Boltzmann equation in PET-OMat, on a structure that the potential relaxed and DFT didn't run on Cu₂PbO₄ [I4₁/a, no. 88], temperature: 300, grain: 50 finished: κC/(κP + κC) at 300 K (phonon BTE, ML potential) = 10.25 %, relative contribution of four-phonon processes to the scattering of heat-carrying modes at 300 K, from the Boltzmann transport equation with a machine-learned potential = 5.9 %, mean free path above which phonons carry half of the heat at 300 K (Boltzmann transport, machine-learned potential) = 20.9 nm, BTE-calculated a-axis lattice thermal conductivity κL at T = 300 K using a machine learning potential (MLP) = 2.99 W/(m·K), κph,b (300 K, MLIP + BTE) = 2.99 W/(m·K), κL,c(300 K) from MLIP + phonon BTE = 3.70 W/(m·K)
Boltzmann equation in PET-MAD, on a structure that the potential relaxed and DFT didn't run on Sc2In8O11 [I4/m], temperature: 300 finished: κC/(κP + κC) at 300 K (phonon BTE, ML potential) = 7.21 %, relative contribution of four-phonon processes to the scattering of heat-carrying modes at 300 K, from the Boltzmann transport equation with a machine-learned potential = 16.3 %, mean free path above which phonons carry half of the heat at 300 K (Boltzmann transport, machine-learned potential) = 85.0 nm, BTE-calculated a-axis lattice thermal conductivity κL at T = 300 K using a machine learning potential (MLP) = 8.54 W/(m·K), κph,b (300 K, MLIP + BTE) = 8.54 W/(m·K), κL,c(300 K) from MLIP + phonon BTE = 3.82 W/(m·K)
Boltzmann equation in PET-MAD, on a structure that the potential relaxed and DFT didn't run on CdCs₂Te₂ [Ibam, no. 72], temperature: 300 finished: κC/(κP + κC) at 300 K (phonon BTE, ML potential) = 13.68 %, relative contribution of four-phonon processes to the scattering of heat-carrying modes at 300 K, from the Boltzmann transport equation with a machine-learned potential = 13.1 %, mean free path above which phonons carry half of the heat at 300 K (Boltzmann transport, machine-learned potential) = 11.3 nm, BTE-calculated a-axis lattice thermal conductivity κL at T = 300 K using a machine learning potential (MLP) = 0.47 W/(m·K), κph,b (300 K, MLIP + BTE) = 0.34 W/(m·K), κL,c(300 K) from MLIP + phonon BTE = 0.72 W/(m·K)
Boltzmann equation in PET-OMat, on a structure that the potential relaxed and DFT didn't run on Co₂NiP₂O₈ [P2₁/c, no. 14], temperature: 300 finished: κC/(κP + κC) at 300 K (phonon BTE, ML potential) = 9.01 %, relative contribution of four-phonon processes to the scattering of heat-carrying modes at 300 K, from the Boltzmann transport equation with a machine-learned potential = 7.0 %, mean free path above which phonons carry half of the heat at 300 K (Boltzmann transport, machine-learned potential) = 21.5 nm, BTE-calculated a-axis lattice thermal conductivity κL at T = 300 K using a machine learning potential (MLP) = 3.55 W/(m·K), κph,b (300 K, MLIP + BTE) = 5.11 W/(m·K), κL,c(300 K) from MLIP + phonon BTE = 3.66 W/(m·K)
Boltzmann equation in PET-MAD, on a structure that the potential relaxed and DFT didn't run on lithium aluminum oxide (LiAlO₂) [R3̄m, no. 166], temperature: 300 finished: κC/(κP + κC) at 300 K (phonon BTE, ML potential) = 1.86 %, relative contribution of four-phonon processes to the scattering of heat-carrying modes at 300 K, from the Boltzmann transport equation with a machine-learned potential = 14.2 %, mean free path above which phonons carry half of the heat at 300 K (Boltzmann transport, machine-learned potential) = 15.3 nm, BTE-calculated a-axis lattice thermal conductivity κL at T = 300 K using a machine learning potential (MLP) = 29.97 W/(m·K), κph,b (300 K, MLIP + BTE) = 29.97 W/(m·K), κL,c(300 K) from MLIP + phonon BTE = 10.53 W/(m·K); vs measured: LiAlO2 (P41212): thermal conductivity 13.5 W/(m K) (300 K, experimental value quoted from Ortiz et al.)
Boltzmann equation in PET-MAD, on a structure that the potential relaxed and DFT didn't run on Sn₂CuRh₂Zr₂Li [R3m, no. 160], temperature: 300 finished: κC/(κP + κC) at 300 K (phonon BTE, ML potential) = 14.06 %, relative contribution of four-phonon processes to the scattering of heat-carrying modes at 300 K, from the Boltzmann transport equation with a machine-learned potential = 16.6 %, mean free path above which phonons carry half of the heat at 300 K (Boltzmann transport, machine-learned potential) = 13.9 nm, BTE-calculated a-axis lattice thermal conductivity κL at T = 300 K using a machine learning potential (MLP) = 2.12 W/(m·K), κph,b (300 K, MLIP + BTE) = 2.12 W/(m·K), κL,c(300 K) from MLIP + phonon BTE = 2.03 W/(m·K)
Boltzmann equation in PET-MAD, on a structure that the potential relaxed and DFT didn't run on Bi2MgO6 [P321], temperature: 300, grain: 50 finished: κC/(κP + κC) at 300 K (phonon BTE, ML potential) = 8.76 %, relative contribution of four-phonon processes to the scattering of heat-carrying modes at 300 K, from the Boltzmann transport equation with a machine-learned potential = 3.4 %, mean free path above which phonons carry half of the heat at 300 K (Boltzmann transport, machine-learned potential) = 50.2 nm, BTE-calculated a-axis lattice thermal conductivity κL at T = 300 K using a machine learning potential (MLP) = 3.83 W/(m·K), κph,b (300 K, MLIP + BTE) = 3.83 W/(m·K), κL,c(300 K) from MLIP + phonon BTE = 3.79 W/(m·K)
Boltzmann equation in PET-MAD, on a structure that the potential relaxed and DFT didn't run on Hf₂ThSrO₇ [Imma, no. 74], temperature: 300 finished: κC/(κP + κC) at 300 K (phonon BTE, ML potential) = 18.72 %, relative contribution of four-phonon processes to the scattering of heat-carrying modes at 300 K, from the Boltzmann transport equation with a machine-learned potential = 5.9 %, mean free path above which phonons carry half of the heat at 300 K (Boltzmann transport, machine-learned potential) = 16.3 nm, BTE-calculated a-axis lattice thermal conductivity κL at T = 300 K using a machine learning potential (MLP) = 2.87 W/(m·K), κph,b (300 K, MLIP + BTE) = 3.36 W/(m·K), κL,c(300 K) from MLIP + phonon BTE = 2.77 W/(m·K)
Boltzmann equation in PET-MAD, on a structure that the potential relaxed and DFT didn't run on ZnSrAsH [P3m1, no. 156], temperature: 300, grain: 50 finished: κC/(κP + κC) at 300 K (phonon BTE, ML potential) = 2.23 %, relative contribution of four-phonon processes to the scattering of heat-carrying modes at 300 K, from the Boltzmann transport equation with a machine-learned potential = 15.5 %, mean free path above which phonons carry half of the heat at 300 K (Boltzmann transport, machine-learned potential) = 19.6 nm, BTE-calculated a-axis lattice thermal conductivity κL at T = 300 K using a machine learning potential (MLP) = 5.03 W/(m·K), κph,b (300 K, MLIP + BTE) = 5.03 W/(m·K), κL,c(300 K) from MLIP + phonon BTE = 3.46 W/(m·K)
Boltzmann equation in PET-MAD, on a structure that the potential relaxed and DFT didn't run on VNbO₅ [P4/n, no. 85], temperature: 300 finished: κC/(κP + κC) at 300 K (phonon BTE, ML potential) = 8.62 %, relative contribution of four-phonon processes to the scattering of heat-carrying modes at 300 K, from the Boltzmann transport equation with a machine-learned potential = 12.7 %, mean free path above which phonons carry half of the heat at 300 K (Boltzmann transport, machine-learned potential) = 18.4 nm, BTE-calculated a-axis lattice thermal conductivity κL at T = 300 K using a machine learning potential (MLP) = 5.39 W/(m·K), κph,b (300 K, MLIP + BTE) = 5.39 W/(m·K), κL,c(300 K) from MLIP + phonon BTE = 3.03 W/(m·K)
Boltzmann equation in PET-MAD, on a structure that the potential relaxed and DFT didn't run on Ag₄SrP₁₂ [P2₁/c, no. 14], temperature: 300 finished: κC/(κP + κC) at 300 K (phonon BTE, ML potential) = 37.52 %, relative contribution of four-phonon processes to the scattering of heat-carrying modes at 300 K, from the Boltzmann transport equation with a machine-learned potential = 14.2 %, mean free path above which phonons carry half of the heat at 300 K (Boltzmann transport, machine-learned potential) = 2.1 nm, BTE-calculated a-axis lattice thermal conductivity κL at T = 300 K using a machine learning potential (MLP) = 0.36 W/(m·K), κph,b (300 K, MLIP + BTE) = 0.57 W/(m·K), κL,c(300 K) from MLIP + phonon BTE = 0.69 W/(m·K)
Boltzmann equation in PET-MAD, on a structure that the potential relaxed and DFT didn't run on PbBi6O12 [P-1], temperature: 300 finished: κC/(κP + κC) at 300 K (phonon BTE, ML potential) = 55.79 %, relative contribution of four-phonon processes to the scattering of heat-carrying modes at 300 K, from the Boltzmann transport equation with a machine-learned potential = 13.1 %, mean free path above which phonons carry half of the heat at 300 K (Boltzmann transport, machine-learned potential) = 9.9 nm, BTE-calculated a-axis lattice thermal conductivity κL at T = 300 K using a machine learning potential (MLP) = 0.99 W/(m·K), κph,b (300 K, MLIP + BTE) = 1.15 W/(m·K), κL,c(300 K) from MLIP + phonon BTE = 0.88 W/(m·K)
Boltzmann equation in PET-MAD, on a structure that the potential relaxed and DFT didn't run on In₂AgNaSe₄ [R3̄m, no. 166], temperature: 300 finished: κC/(κP + κC) at 300 K (phonon BTE, ML potential) = 33.29 %, relative contribution of four-phonon processes to the scattering of heat-carrying modes at 300 K, from the Boltzmann transport equation with a machine-learned potential = 15.4 %, mean free path above which phonons carry half of the heat at 300 K (Boltzmann transport, machine-learned potential) = 2.3 nm, BTE-calculated a-axis lattice thermal conductivity κL at T = 300 K using a machine learning potential (MLP) = 1.10 W/(m·K), κph,b (300 K, MLIP + BTE) = 1.10 W/(m·K), κL,c(300 K) from MLIP + phonon BTE = 0.52 W/(m·K)
Boltzmann equation in PET-MAD, on a structure that the potential relaxed and DFT didn't run on HgZnGeTe4 [Pc], temperature: 300 finished: κC/(κP + κC) at 300 K (phonon BTE, ML potential) = 3.81 %, relative contribution of four-phonon processes to the scattering of heat-carrying modes at 300 K, from the Boltzmann transport equation with a machine-learned potential = 13.3 %, mean free path above which phonons carry half of the heat at 300 K (Boltzmann transport, machine-learned potential) = 96.6 nm, BTE-calculated a-axis lattice thermal conductivity κL at T = 300 K using a machine learning potential (MLP) = 1.35 W/(m·K), κph,b (300 K, MLIP + BTE) = 1.27 W/(m·K), κL,c(300 K) from MLIP + phonon BTE = 1.47 W/(m·K)
Boltzmann equation in PET-MAD, on a structure that the potential relaxed and DFT didn't run on CdAgYBaLi₄Sb₄ [P3m1, no. 156], temperature: 300 finished: κC/(κP + κC) at 300 K (phonon BTE, ML potential) = 18.26 %, relative contribution of four-phonon processes to the scattering of heat-carrying modes at 300 K, from the Boltzmann transport equation with a machine-learned potential = 12.5 %, mean free path above which phonons carry half of the heat at 300 K (Boltzmann transport, machine-learned potential) = 16.3 nm, BTE-calculated a-axis lattice thermal conductivity κL at T = 300 K using a machine learning potential (MLP) = 1.09 W/(m·K), κph,b (300 K, MLIP + BTE) = 1.09 W/(m·K), κL,c(300 K) from MLIP + phonon BTE = 0.75 W/(m·K)
Boltzmann equation in PET-MAD, on a structure that the potential relaxed and DFT didn't run on Al₃CdCuSb₂Te₃ [P1, no. 1], temperature: 300 finished: κC/(κP + κC) at 300 K (phonon BTE, ML potential) = 0.91 %, relative contribution of four-phonon processes to the scattering of heat-carrying modes at 300 K, from the Boltzmann transport equation with a machine-learned potential = 11.2 %, mean free path above which phonons carry half of the heat at 300 K (Boltzmann transport, machine-learned potential) = 203.5 nm, BTE-calculated a-axis lattice thermal conductivity κL at T = 300 K using a machine learning potential (MLP) = 6.51 W/(m·K), κph,b (300 K, MLIP + BTE) = 6.98 W/(m·K), κL,c(300 K) from MLIP + phonon BTE = 6.69 W/(m·K)
Boltzmann equation in PET-MAD, on a structure that the potential relaxed and DFT didn't run on In₂AsP [P4̄m2, no. 115], temperature: 300 finished: κC/(κP + κC) at 300 K (phonon BTE, ML potential) = 0.10 %, relative contribution of four-phonon processes to the scattering of heat-carrying modes at 300 K, from the Boltzmann transport equation with a machine-learned potential = 23.5 %, mean free path above which phonons carry half of the heat at 300 K (Boltzmann transport, machine-learned potential) = 1066.1 nm, BTE-calculated a-axis lattice thermal conductivity κL at T = 300 K using a machine learning potential (MLP) = 39.26 W/(m·K), κph,b (300 K, MLIP + BTE) = 39.26 W/(m·K), κL,c(300 K) from MLIP + phonon BTE = 36.52 W/(m·K)
Boltzmann equation in PET-OMat, on a structure that the potential relaxed and DFT didn't run on copper(II) oxide (CuO) [P4/mbm, no. 127], temperature: 300 finished: κC/(κP + κC) at 300 K (phonon BTE, ML potential) = 2.97 %, relative contribution of four-phonon processes to the scattering of heat-carrying modes at 300 K, from the Boltzmann transport equation with a machine-learned potential = 7.9 %, mean free path above which phonons carry half of the heat at 300 K (Boltzmann transport, machine-learned potential) = 25.9 nm, BTE-calculated a-axis lattice thermal conductivity κL at T = 300 K using a machine learning potential (MLP) = 9.11 W/(m·K), κph,b (300 K, MLIP + BTE) = 9.11 W/(m·K), κL,c(300 K) from MLIP + phonon BTE = 19.86 W/(m·K); vs measured: CuO (C2/c): thermal conductivity 13.5 W/(m K) (298 K), thermal conductivity 17.6 W/(m K) (300 K)
Boltzmann equation in PET-MAD, on a structure that the potential relaxed and DFT didn't run on HgMg₁₁As₈ [C2, no. 5], temperature: 300 finished: κC/(κP + κC) at 300 K (phonon BTE, ML potential) = 35.51 %, relative contribution of four-phonon processes to the scattering of heat-carrying modes at 300 K, from the Boltzmann transport equation with a machine-learned potential = 11.0 %, mean free path above which phonons carry half of the heat at 300 K (Boltzmann transport, machine-learned potential) = 20.0 nm, BTE-calculated a-axis lattice thermal conductivity κL at T = 300 K using a machine learning potential (MLP) = 1.03 W/(m·K), κph,b (300 K, MLIP + BTE) = 0.95 W/(m·K), κL,c(300 K) from MLIP + phonon BTE = 0.93 W/(m·K)
Boltzmann equation in PET-MAD, on a structure that the potential relaxed and DFT didn't run on zinc silicon phosphide (ZnSiP₂) [I4̄2d, no. 122], temperature: 300 finished: κC/(κP + κC) at 300 K (phonon BTE, ML potential) = 1.00 %, relative contribution of four-phonon processes to the scattering of heat-carrying modes at 300 K, from the Boltzmann transport equation with a machine-learned potential = 6.0 %, mean free path above which phonons carry half of the heat at 300 K (Boltzmann transport, machine-learned potential) = 386.0 nm, BTE-calculated a-axis lattice thermal conductivity κL at T = 300 K using a machine learning potential (MLP) = 26.43 W/(m·K), κph,b (300 K, MLIP + BTE) = 26.43 W/(m·K), κL,c(300 K) from MLIP + phonon BTE = 24.60 W/(m·K)
Boltzmann equation in PET-MAD, on a structure that the potential relaxed and DFT didn't run on Zn2GeO4 [R-3], temperature: 300 finished: κC/(κP + κC) at 300 K (phonon BTE, ML potential) = 10.91 %, relative contribution of four-phonon processes to the scattering of heat-carrying modes at 300 K, from the Boltzmann transport equation with a machine-learned potential = 8.7 %, mean free path above which phonons carry half of the heat at 300 K (Boltzmann transport, machine-learned potential) = 48.9 nm, BTE-calculated a-axis lattice thermal conductivity κL at T = 300 K using a machine learning potential (MLP) = 3.87 W/(m·K), κph,b (300 K, MLIP + BTE) = 3.87 W/(m·K), κL,c(300 K) from MLIP + phonon BTE = 6.97 W/(m·K)
Boltzmann equation in PET-MAD, on a structure that the potential relaxed and DFT didn't run on CaLiN [Pna2₁, no. 33], temperature: 300 finished: κC/(κP + κC) at 300 K (phonon BTE, ML potential) = 26.87 %, relative contribution of four-phonon processes to the scattering of heat-carrying modes at 300 K, from the Boltzmann transport equation with a machine-learned potential = 7.6 %, mean free path above which phonons carry half of the heat at 300 K (Boltzmann transport, machine-learned potential) = 10.4 nm, BTE-calculated a-axis lattice thermal conductivity κL at T = 300 K using a machine learning potential (MLP) = 1.84 W/(m·K), κph,b (300 K, MLIP + BTE) = 2.26 W/(m·K), κL,c(300 K) from MLIP + phonon BTE = 2.73 W/(m·K)
Boltzmann equation in PET-MAD, on a structure that the potential relaxed and DFT didn't run on Si2B2O7 [Pmn21], temperature: 300 finished: κC/(κP + κC) at 300 K (phonon BTE, ML potential) = 1.73 %, relative contribution of four-phonon processes to the scattering of heat-carrying modes at 300 K, from the Boltzmann transport equation with a machine-learned potential = 9.6 %, mean free path above which phonons carry half of the heat at 300 K (Boltzmann transport, machine-learned potential) = 92.6 nm, BTE-calculated a-axis lattice thermal conductivity κL at T = 300 K using a machine learning potential (MLP) = 14.56 W/(m·K), κph,b (300 K, MLIP + BTE) = 20.81 W/(m·K), κL,c(300 K) from MLIP + phonon BTE = 19.84 W/(m·K)
Boltzmann equation in PET-MAD, on a structure that the potential relaxed and DFT didn't run on AlGaB₂O₆ [R3̄, no. 148], temperature: 300 finished: κC/(κP + κC) at 300 K (phonon BTE, ML potential) = 2.12 %, relative contribution of four-phonon processes to the scattering of heat-carrying modes at 300 K, from the Boltzmann transport equation with a machine-learned potential = 3.6 %, mean free path above which phonons carry half of the heat at 300 K (Boltzmann transport, machine-learned potential) = 42.2 nm, BTE-calculated a-axis lattice thermal conductivity κL at T = 300 K using a machine learning potential (MLP) = 18.33 W/(m·K), κph,b (300 K, MLIP + BTE) = 18.33 W/(m·K), κL,c(300 K) from MLIP + phonon BTE = 17.87 W/(m·K)
Boltzmann equation in PET-MAD, on a structure that the potential relaxed and DFT didn't run on zinc silicon nitride (ZnSiN₂) [I4̄2d, no. 122], temperature: 300, grain: 20 finished: κC/(κP + κC) at 300 K (phonon BTE, ML potential) = 0.42 %, relative contribution of four-phonon processes to the scattering of heat-carrying modes at 300 K, from the Boltzmann transport equation with a machine-learned potential = 3.7 %, mean free path above which phonons carry half of the heat at 300 K (Boltzmann transport, machine-learned potential) = 441.6 nm, BTE-calculated a-axis lattice thermal conductivity κL at T = 300 K using a machine learning potential (MLP) = 51.84 W/(m·K), κph,b (300 K, MLIP + BTE) = 51.84 W/(m·K), κL,c(300 K) from MLIP + phonon BTE = 52.67 W/(m·K)
Boltzmann equation in PET-MAD, on a structure that the potential relaxed and DFT didn't run on VNa₃OS₃ [Cmc2₁, no. 36], temperature: 300 finished: κC/(κP + κC) at 300 K (phonon BTE, ML potential) = 23.42 %, relative contribution of four-phonon processes to the scattering of heat-carrying modes at 300 K, from the Boltzmann transport equation with a machine-learned potential = 21.5 %, mean free path above which phonons carry half of the heat at 300 K (Boltzmann transport, machine-learned potential) = 7.9 nm, BTE-calculated a-axis lattice thermal conductivity κL at T = 300 K using a machine learning potential (MLP) = 1.07 W/(m·K), κph,b (300 K, MLIP + BTE) = 0.89 W/(m·K), κL,c(300 K) from MLIP + phonon BTE = 1.41 W/(m·K)
Boltzmann equation in PET-MAD, on a structure that the potential relaxed and DFT didn't run on yttrium oxyorthogermanate (Y₂GeO₅) [Pnma, no. 62], temperature: 300 finished: κC/(κP + κC) at 300 K (phonon BTE, ML potential) = 7.35 %, relative contribution of four-phonon processes to the scattering of heat-carrying modes at 300 K, from the Boltzmann transport equation with a machine-learned potential = 2.7 %, mean free path above which phonons carry half of the heat at 300 K (Boltzmann transport, machine-learned potential) = 64.9 nm, BTE-calculated a-axis lattice thermal conductivity κL at T = 300 K using a machine learning potential (MLP) = 5.74 W/(m·K), κph,b (300 K, MLIP + BTE) = 10.71 W/(m·K), κL,c(300 K) from MLIP + phonon BTE = 6.14 W/(m·K)
Boltzmann equation in PET-OMat, on a structure that the potential relaxed and DFT didn't run on MnCaTeO₆ [P312, no. 149], temperature: 300 finished: κC/(κP + κC) at 300 K (phonon BTE, ML potential) = 2.13 %, relative contribution of four-phonon processes to the scattering of heat-carrying modes at 300 K, from the Boltzmann transport equation with a machine-learned potential = 3.9 %, mean free path above which phonons carry half of the heat at 300 K (Boltzmann transport, machine-learned potential) = 29.4 nm, BTE-calculated a-axis lattice thermal conductivity κL at T = 300 K using a machine learning potential (MLP) = 10.82 W/(m·K), κph,b (300 K, MLIP + BTE) = 10.82 W/(m·K), κL,c(300 K) from MLIP + phonon BTE = 3.95 W/(m·K)
Boltzmann equation in PET-MAD, on a structure that the potential relaxed and DFT didn't run on GeSi [P3̄m1, no. 164], temperature: 300 finished: κC/(κP + κC) at 300 K (phonon BTE, ML potential) = 0.35 %, relative contribution of four-phonon processes to the scattering of heat-carrying modes at 300 K, from the Boltzmann transport equation with a machine-learned potential = 6.6 %, mean free path above which phonons carry half of the heat at 300 K (Boltzmann transport, machine-learned potential) = 116.0 nm, BTE-calculated a-axis lattice thermal conductivity κL at T = 300 K using a machine learning potential (MLP) = 47.79 W/(m·K), κph,b (300 K, MLIP + BTE) = 47.79 W/(m·K), κL,c(300 K) from MLIP + phonon BTE = 20.25 W/(m·K)
Boltzmann equation in PET-MAD, on a structure that the potential relaxed and DFT didn't run on Cu3AgP8 [P21], temperature: 300 finished: κC/(κP + κC) at 300 K (phonon BTE, ML potential) = 29.00 %, relative contribution of four-phonon processes to the scattering of heat-carrying modes at 300 K, from the Boltzmann transport equation with a machine-learned potential = 16.0 %, mean free path above which phonons carry half of the heat at 300 K (Boltzmann transport, machine-learned potential) = 8.9 nm, BTE-calculated a-axis lattice thermal conductivity κL at T = 300 K using a machine learning potential (MLP) = 0.68 W/(m·K), κph,b (300 K, MLIP + BTE) = 0.92 W/(m·K), κL,c(300 K) from MLIP + phonon BTE = 0.95 W/(m·K)
Boltzmann equation in PET-MAD, on a structure that the potential relaxed and DFT didn't run on GaBeB [F4̄3m, no. 216], temperature: 300 finished: κC/(κP + κC) at 300 K (phonon BTE, ML potential) = 1.05 %, relative contribution of four-phonon processes to the scattering of heat-carrying modes at 300 K, from the Boltzmann transport equation with a machine-learned potential = 9.7 %, mean free path above which phonons carry half of the heat at 300 K (Boltzmann transport, machine-learned potential) = 47.6 nm, BTE-calculated a-axis lattice thermal conductivity κL at T = 300 K using a machine learning potential (MLP) = 19.51 W/(m·K), κph,b (300 K, MLIP + BTE) = 19.51 W/(m·K), κL,c(300 K) from MLIP + phonon BTE = 19.51 W/(m·K)
Boltzmann equation in PET-MAD, on a structure that the potential relaxed and DFT didn't run on BeCu₂SiSe₄ [Pmn2₁, no. 31], temperature: 300 finished: κC/(κP + κC) at 300 K (phonon BTE, ML potential) = 2.43 %, relative contribution of four-phonon processes to the scattering of heat-carrying modes at 300 K, from the Boltzmann transport equation with a machine-learned potential = 10.8 %, mean free path above which phonons carry half of the heat at 300 K (Boltzmann transport, machine-learned potential) = 117.0 nm, BTE-calculated a-axis lattice thermal conductivity κL at T = 300 K using a machine learning potential (MLP) = 6.66 W/(m·K), κph,b (300 K, MLIP + BTE) = 5.58 W/(m·K), κL,c(300 K) from MLIP + phonon BTE = 6.23 W/(m·K)